DFT results

- chromium chloride (CrCl3) (R-3, #148), keeping the CrBr3 lattice: rVV10 total magnetic moment per atom 0.75 μB per atom [measured: unstrained CrCl3 (rhombohedral low-temperature phase, R-3): saturation moment per atom 0.75 μB (in a saturating field, 2 K, magnetization)]
- Co2PtCu (Cm): BLYP total magnetic moment per atom 0.88 μB per atom
- intermetallic Co7Cu (C2/m, #12): vdW-DF-C09 total magnetic moment per atom 1.40 μB per atom
- hafnium cobalt nickel silicide (HfCoNiSi2) (I-4m2, #119): PBE total magnetic moment per atom 0.15 μB per atom
- Ag2CoCrF7 (Imma): PBE+U total magnetic moment per atom 0.55 μB per atom
- potassium lanthanum chromium oxide (KLaCrO3) (C2, #5), (001) in-plane biaxial strain of +2.4%, no out-of-plane cell relaxation: PBEsol total magnetic moment per atom 0.00 μB per atom
- rubidium nickel aluminum fluoride (RbNiAlF6) (Imma, #74): r2SCAN total magnetic moment per atom 0.00 μB per atom
- cadmium manganese oxide (Cd3MnO4) (Pm-3m, #221): PBEsol total magnetic moment per atom 0.00 μB per atom
- CrNiSTe (P3m1, #156): PBEsol total magnetic moment per atom 0.56 μB per atom
- potassium rhodium fluoride (K2RhF6) (P-3m1, #164): r2SCAN+D3(BJ)-ATM total magnetic moment per atom 0.11 μB per atom
- tantalum chromium nitride (TaCrN2) (P4/mmm, #123): revTPSS total magnetic moment per atom 0.60 μB per atom
- barium iron titanium oxide (BaFe2TiO6) (R3, #146), +1% axial strain in the [0001] direction: SCAN total magnetic moment per atom 0.00 μB per atom
- potassium molybdenum fluoride (K3MoF6) (Fm-3m, #225), at p = 15 GPa: HSE06@PBE total magnetic moment per atom 0.30 μB per atom
- intermetallic SmPd2Al2 (I4/mmm, #139), keeping the SmPd2Ga2 lattice: PBEsol total magnetic moment per atom 1.21 μB per atom
- L10 NiPt: r2SCAN total magnetic moment per atom 0.64 μB per atom [measured: Ni0.5Pt0.5 (alloy, Fm-3m): saturation moment per atom 0.22 μB (average moment per atom)]
- IrO2 (Fm-3m), on the lattice of HfO2: revPBE total magnetic moment per atom 0.00 μB per atom
- tungsten vanadium oxide (WVO4) (Cmmm, #65), +1.2% axial strain in the [100] direction: WC total magnetic moment per atom 0.30 μB per atom
- lanthanum manganese oxide (LaMnO3) (Pm-3m, #221): r2SCAN total magnetic moment per atom 0.80 μB per atom
- La2Mn3AuSi4 (P-4m2): r2SCAN total magnetic moment per atom 0.77 μB per atom
- manganese telluride (MnTe) (P63/mmc, #194), under +4.5% shear between [11-20] and [0001]: PBEsol total magnetic moment per atom 0.00 μB per atom
- BiFeO3 (R3c), spins ferromagnetic: PBEsol total magnetic moment per atom 0.69 μB per atom [measured: BiFeO3 (perovskite): saturation moment per atom 0.01 μB (in a saturating field, 5 K, weak ferromagnetism of canted antiferromagnet, epitaxial film, SQUID magnetometry)]
- WVS3Te (P3m1, #156): r2SCAN+rVV10 total magnetic moment per atom 0.15 μB per atom
- intermetallic IrCo4Ni2 (Cm, #8), under +3.6% shear between [100] and [010]: LDA total magnetic moment per atom 0.95 μB per atom
- FeBO3 (R-3c), on the lattice of ScBO3: HSEsol total magnetic moment per atom 1.00 μB per atom